First-principles data

DFT-HSE06 predicts that BiSnSbO6 (P312) has a calculated electronic band gap of 3.45 eV. In experiments on BiSnSbO6 (cubic pyrochlore, Fd-3m), the band gap is 2.83 eV (powder, UV-vis diffuse reflectance).
r2SCANh gives Au2O3 (Fdd2) a magnetic moment of 0.00 μ_B/atom.
DFT-r2SCAN predicts that TlAgS(001) surface (Pnma) has a surface formation energy of 0.25 J m⁻².
DFT-r2SCAN predicts that Sc2Sn3TeO12 (Cmmm) (species: Si) has a negative of the energy of reaction with solid silicon of 6.03 eV per Si atom and a first-step mass gain due to Si uptake of 3.3 %.